PBEsol run on ordered SnS0.5Se0.5, freestanding sheet (remark: without LO-TO splitting) finished: highest zone-center phonon frequency = 272 cm-1
Stillinger-Weber (force field) run on CdZn2Te3 [I-4m2], +3% shear strain between [001] and [110] (remark: without LO-TO splitting) finished: highest zone-center phonon frequency = 270 cm-1
PET-MAD-S 1.6 (machine-learned potential) run on Cs4O6SW [P3, No. 143] (remark: without LO-TO splitting) finished: highest zone-center phonon frequency = 949 cm-1
non-SCC DFTB (tight binding) run on C [Fd-3m, No. 227], -3% uniaxial strain along [001] (remark: without LO-TO splitting) finished: highest zone-center phonon frequency = 1428 cm-1; vs measured: unstrained C (diamond, Fd-3m): highest zone-centre phonon = 1332 cm⁻¹ (single crystal, T2g, Raman)
PBE run on TeZn [F-43m, No. 216], at 1 GPa (remark: without LO-TO splitting) finished: highest zone-center phonon frequency = 176 cm-1; vs measured: TeZn (zinc blende, F-43m) at ambient pressure: highest zone-centre phonon = 177 cm⁻¹ (single crystal, 300 K, off-resonance Raman)
PET-OMAD-S (machine-learned potential) run on ordered Sn0.25Si0.25Ge0.5 [P3m1, No. 156], +3% biaxial strain in the (0001) plane (remark: without LO-TO splitting) finished: highest zone-center phonon frequency = 327 cm-1
PET-OMat-S (machine-learned potential) run on MgPbSSe [P3m1, No. 156] (remark: without LO-TO splitting) finished: highest zone-center phonon frequency = 309 cm-1
SevenNet-0 (machine-learned potential) run on BaCaNb2O6 [P4/mmm, No. 123] (remark: without LO-TO splitting) finished: highest zone-center phonon frequency = 658 cm-1
MACE-MPA-0 (machine-learned potential) run on HfNiPb5 [P4/mmm, No. 123] (remark: without LO-TO splitting) finished: highest zone-center phonon frequency = 105 cm-1
MACE-MPA-0 (machine-learned potential) run on Y2Sc2AlInAs6 [P2/m] (remark: without LO-TO splitting) finished: highest zone-center phonon frequency = 217 cm-1
PBE run on LaI3 [P63/m] (remark: without LO-TO splitting) finished: highest zone-center phonon frequency = 118 cm-1
PBEsol run on O3SnSr [I4/mcm, No. 140], on the lattice of SrTiO3 (remark: without LO-TO splitting) finished: highest zone-center phonon frequency = 908 cm-1